Simulation summary

We ran r²SCAN+rVV10 on RbTl5O3 (P31m, no. 157) and found that its G is 13 GPa and its E-modulus is 33 GPa.

When Gd2Rh6B (Fm-3m, no. 225) is calculated with DFT (r2SCAN), the bulk modulus K is 186 GPa.

We ran r²SCAN+rVV10 on CsRbSe (I4/m, no. 87) and found that its D_calc is 3.78 g/cm^3, its formation energy ΔE_cp relative to the most competing phases is 91 meV atom⁻¹ and its cohesive energy E_c is 2.64 eV per atom.

We ran r²SCAN+rVV10 on BaHgGeTe4 (I-4, no. 82) and found that its computed smallest direct band-gap energy E_g,dir is 0.15 eV.

In experiments on FeH4Cl2O2 (C2/m), the volume is 12.06 Å³/atom (diffraction). We ran r²SCAN+U+rVV10 on FeCl2·2H2O (Cm, no. 8) and found that its volume is 13.3 Å^3/atom.

We ran r²SCAN+U+rVV10 on ordered W0.5Mo0.5Cl3 (R32, no. 155) and found that its computed smallest direct band-gap energy E_g,dir is 2.97 eV.

We ran DFT (r2SCAN) on Yb2GeS4 (P2_1/m, no. 11) and found that its total magnetic moment per atom is 0.00 μ_B/atom.

We ran DFT (r2SCAN) on CuInF6 (P-31c, no. 163) (remark: the magnetic order is undecided) and found that its total magnetic moment per atom is 0.00 μ_B/atom.